Calculated properties

According to PBE+D3(BJ), MoSnS4 (Cm) has a volume of 19.6 Å³/atom. At the PBEsol level, PbCa2O4 (Pbam) shows a volume of 13.7 Å³/atom. When PbCa2O4 (Pbam) is measured, the volume is 13.73 Å³/atom (diffraction). According to PBE, MgZnSi2O6 (R3) has a volume of 9.2 Å³/atom. According to r2SCAN, In (I4/mmm) has a volume of 26.3 Å³/atom. In the lab, it shows a volume of 26.02 Å³/atom (diffraction).